Hf2ZrS2Se4 (Cm), Br substituting for S, 1 in 6 | r2SCAN+D3(BJ) | calculated largest spacing between adjacent energy levels near the Fermi level: 1.016 eV | calculated E_gap (HOMO-LUMO): 0.000 eV
SiGe2N4 (P2_1/m) | DFT (PBEsol) | calculated largest spacing between adjacent energy levels near the Fermi level: 2.892 eV | calculated E_gap (HOMO-LUMO): 2.892 eV
Al2InGaO6 (P-3m1), Cl replacing O (next to 1 Al and 3 Ga), doped with 16.7% chlorine | HSEsol | calculated largest spacing between adjacent energy levels near the Fermi level: 1.365 eV | calculated E_gap (HOMO-LUMO): 0.000 eV
MoPO5 (P4/n) | HSE06@PBE (remark: doubtful) | calculated largest spacing between adjacent energy levels near the Fermi level: 2.367 eV
InAl3O6 (R3), Zn replacing Al (site 2 of 3), 1 out of 12 | DFT-LDA | calculated largest spacing between adjacent energy levels near the Fermi level: 3.563 eV | calculated E_gap (HOMO-LUMO): 0.000 eV
In2GaAlO6 (P-6m2), neutral Al-on-In antisite, 30-atom cell | HSE06@PBE | calculated largest spacing between adjacent energy levels near the Fermi level: 3.429 eV | calculated E_gap (HOMO-LUMO): 3.429 eV
W2SSe3 (P3m1) | WC | calculated largest spacing between adjacent energy levels near the Fermi level: 0.876 eV | calculated E_gap (HOMO-LUMO): 0.876 eV
Zn2SSe (P3m1), neutral Se vacancy, biaxially strained by -3% in the (0001) plane, cell of 36 atoms | HSE06 hybrid DFT | calculated largest spacing between adjacent energy levels near the Fermi level: 2.931 eV | calculated E_gap (HOMO-LUMO): 2.931 eV
KLaHf2O6 (I-42m), neutral O vacancy (4-fold site), calculated in a cell of 40 atoms | DFT-LDA | calculated largest spacing between adjacent energy levels near the Fermi level: 2.900 eV | calculated E_gap (HOMO-LUMO): 0.928 eV
Hf2ZrS3Se3 (P3m1), neutral Hf-on-Zr antisite, calculated in a cell of 36 atoms | optB88-vdW | calculated largest spacing between adjacent energy levels near the Fermi level: 0.655 eV | calculated E_gap (HOMO-LUMO): 0.655 eV
K2PdBr4 (P4/mmm), Cu substituting for Pd, 25% Cu | DFT (PBEsol) | calculated largest spacing between adjacent energy levels near the Fermi level: 1.429 eV | calculated E_gap (HOMO-LUMO): 0.298 eV; vs experiment: undoped K2PdBr4 (P4/mmm): optical gap 1.82 eV (single crystal, 8 K, optical absorption)
Sc2Au2SnGe (P-4m2) | HSE06 hybrid DFT | calculated largest spacing between adjacent energy levels near the Fermi level: 0.395 eV | calculated E_gap (HOMO-LUMO): 0.395 eV
rhombohedral perovskite KNbO3 | DFT (PBEsol) | calculated largest spacing between adjacent energy levels near the Fermi level: 2.173 eV | calculated E_gap (HOMO-LUMO): 2.173 eV
CaCd2P2 (P-3m1), As replacing P, 1 out of 12 | DFT-LDA | calculated largest spacing between adjacent energy levels near the Fermi level: 0.790 eV | calculated E_gap (HOMO-LUMO): 0.790 eV; vs experiment: undoped CaCd2P2 (P-3m1): band gap 1.58 eV (powder, photoluminescence)
Zn2STe (R3m), neutral S vacancy, calculated in a cell of 28 atoms | HSE06@PBE | calculated largest spacing between adjacent energy levels near the Fermi level: 1.600 eV | calculated E_gap (HOMO-LUMO): 1.600 eV; vs experiment: undoped ZnS0.5Te0.5 (alloy): band gap 2.36 eV
cubic BAs, Te replacing As, doped with 12.5% tellurium | r2SCAN meta-GGA | calculated largest spacing between adjacent energy levels near the Fermi level: 1.307 eV | calculated E_gap (HOMO-LUMO): 0.000 eV; vs experiment: undoped BAs (cubic (zinc blende), F-43m): band gap 1.82 eV (single crystal, 300 K, UV-visible absorption)
CdZnTe2 (P3m1), As replacing Te (next to 3 Cd and 1 Zn), doped with 5.56% arsenic | PBE0 | calculated largest spacing between adjacent energy levels near the Fermi level: 1.141 eV | calculated E_gap (HOMO-LUMO): 0.755 eV | total spin moment ms of the cell: 1 μB | largest on-site spin moment: 0.142 μB
Sn2ZnO3, sheet | HSE06 hybrid DFT | calculated largest spacing between adjacent energy levels near the Fermi level: 3.240 eV | calculated E_gap (HOMO-LUMO): 3.240 eV
wurtzite CuI (P63mc), neutral H interstitial, 36-atom cell | LAK | calculated largest spacing between adjacent energy levels near the Fermi level: 2.230 eV | calculated E_gap (HOMO-LUMO): 0.000 eV; vs experiment: undoped CuI (sphalerite, F-43m): band gap 2.95 eV (298 K, direct)
alumotantite (AlTaO4), Cl replacing O (next to 1 Al and 2 Ta), doped with 6.25% chlorine | TPSS | calculated largest spacing between adjacent energy levels near the Fermi level: 3.350 eV | calculated E_gap (HOMO-LUMO): 0.000 eV
Li6ZnCl8 (Fm-3m), neutral Cu interstitial, calculated in a cell of 30 atoms | DFT (PBEsol) (remark: doubtful) | calculated largest spacing between adjacent energy levels near the Fermi level: 0.622 eV
t-ZrO2, neutral Zr vacancy, calculated in a cell of 48 atoms | HSE06@PBE | calculated largest spacing between adjacent energy levels near the Fermi level: 4.040 eV | calculated E_gap (HOMO-LUMO): 1.515 eV | total spin moment ms of the cell: 4 μB | largest on-site spin moment: 0.381 μB; vs experiment: undoped ZrO2 (tetragonal, P42/nmc): band gap 5.8 eV
Pb6S5Se (P2/m) | r2SCAN meta-GGA | calculated largest spacing between adjacent energy levels near the Fermi level: 0.649 eV | calculated E_gap (HOMO-LUMO): 0.649 eV
Rb2MnTe2 (C2/c) | RPBE | calculated largest spacing between adjacent energy levels near the Fermi level: 1.099 eV | calculated E_gap (HOMO-LUMO): 1.099 eV
GeSi11 (P3m1), neutral Si vacancy (site 1 of 11), 48-atom cell | HSE06@PBE | calculated largest spacing between adjacent energy levels near the Fermi level: 1.096 eV | calculated E_gap (HOMO-LUMO): 1.096 eV
Ba2AlSbO6 (P4/mmm) | PBE0@PBE | calculated largest spacing between adjacent energy levels near the Fermi level: 2.368 eV | calculated E_gap (HOMO-LUMO): 2.368 eV
rock-salt SrO (Fm-3m) | PBE0@PBE | calculated largest spacing between adjacent energy levels near the Fermi level: 5.755 eV | calculated E_gap (HOMO-LUMO): 5.755 eV; vs experiment: band gap 6.0 eV
Al2S3 (R-3c), neutral Al vacancy, 30-atom cell | DFT-LDA | calculated largest spacing between adjacent energy levels near the Fermi level: 2.029 eV | calculated E_gap (HOMO-LUMO): 0.000 eV; vs experiment: undoped Al2S3 (wurtzite): band gap 4.1 eV (298 K)
SnSiC2 (P3m1) | revTPSS | calculated largest spacing between adjacent energy levels near the Fermi level: 1.567 eV | calculated E_gap (HOMO-LUMO): 1.567 eV
SiP2 (Pbam), neutral Si self-interstitial, calculated in a cell of 48 atoms | PBEsol+D3 | calculated largest spacing between adjacent energy levels near the Fermi level: 0.540 eV | calculated E_gap (HOMO-LUMO): 0.000 eV; vs experiment: undoped SiP2 (Pbam): optical gap 1.89 eV (300 K, optical absorption)
Sc9Al9S2N16 (Cm), intermediate pair | HSE06 hybrid DFT | calculated largest spacing between adjacent energy levels near the Fermi level: 3.058 eV | calculated E_gap (HOMO-LUMO): 0.272 eV
HfSnO4 (Pmn2_1) | DFT-LDA | calculated largest spacing between adjacent energy levels near the Fermi level: 2.113 eV | calculated E_gap (HOMO-LUMO): 2.113 eV